Calculations on Ga₃In₂As₄Sb [No. 8] with GFN1-xTB (tight binding) (remark: without LO-TO splitting) yield a highest-frequency Γ mode without LO–TO splitting of 258 cm⁻¹.

With DFT-r2SCAN, we obtain for KGeP [No. 156] a density ρ of 3.130 g/cm^3, a mean distance to the closest neighbouring atom of 2.703 angstrom, a length of lattice vector a of 3.751 angstrom, a unit-cell edge length c of 6.213 angstrom and an average of the 6 shortest interatomic distances from the K site of 3.340 angstrom.

Calculations on Na₂YbCl₄ [No. 139] with DFT-r2SCAN yield a formation energy of -2.15 eV per atom.

With DFT (LDA), we obtain for Mg2ZnCd3Se3Te3 [Cm] a calculated minimum direct band gap of 0.467 eV.

Calculations on TiHf₂NbC₄ [No. 25] with DFT-PBEsol yield a density of states within about 0.2 eV of the Fermi energy of 0.239 states/eV per atom, a G_VRH of 197.6 GPa, a Hill Young's modulus EH of 476.7 GPa, a Poisson's ratio (Voigt–Reuss–Hill average) of 0.206, a polycrystalline longitudinal elastic wave velocity vl of 7.311 km/s and a polycrystalline shear wave velocity of 4.449 km/s.

With N12, we obtain for Zr₂RuAl₃ [No. 166] a density of states within about 0.2 eV of the Fermi energy of 0.883 states/eV per atom.

With DFT-HSE06, we obtain for CdZnSi₂As₄ [No. 82] (+2% biaxial strain in the (100) plane, other dimensions held) (remark: without LO-TO splitting) a highest-frequency Γ mode without LO–TO splitting of 381 cm⁻¹.

With DFT-r2SCAN, we obtain for TaMo2Si2C5 [P3m1] a lowest zone-centre optic mode frequency (negative when imaginary) of 64.05 cm⁻¹.

With rVV10, we obtain for ordered Ti₀.₅Hf₀.₅S₂ [No. 187] a lowest zone-centre optic mode frequency (negative when imaginary) of 23.65 cm⁻¹.

Calculations on Hf4AuZn [Cmmm] with MACE-MPA-0 (machine-learned potential) yield a G_VRH of 49.41 GPa, a Hill Young's modulus EH of 130.7 GPa, a Poisson's ratio (Voigt–Reuss–Hill average) of 0.322, a polycrystalline longitudinal elastic wave velocity vl of 3.736 km/s, a polycrystalline shear wave velocity of 1.912 km/s and a Debye temperature from elastic constants of 235.0 K.

Calculations on Sr₆ZrO₈ [No. 225] with DFT-r2SCAN yield a calculated minimum direct band gap of 4.352 eV.

Calculations on HfGeO₄ [No. 141] with DFT-r2SCAN yield a bulk modulus B of 226 GPa. As measured, HfGeO4 (I41/a) has a bulk modulus of 242 GPa (high-pressure angle-dispersive powder X-ray diffraction).

With DFT-PBEsol, we obtain for CsRbThGeS₄ [No. 10] a formation energy of -1.32 eV per atom.

With DFT-PBEsol, we obtain for NaAg₂AlF₆ [No. 148] a volume per atom of 12.5 Å³ per atom.

Calculations on Y₂SnMoO₈ [No. 82] with r2SCAN-L (remark: doubtful) yield an electron band mass of 3.84 m0.

With MS-PBEl, we obtain for SrRhSi6 [P4/mmm] (on the lattice of SrRhAl6) (remark: doubtful: a control may not isolate what it is meant to, or may not be quite as described) a density of states within about 0.2 eV of the Fermi energy of 0.296 states/eV per atom.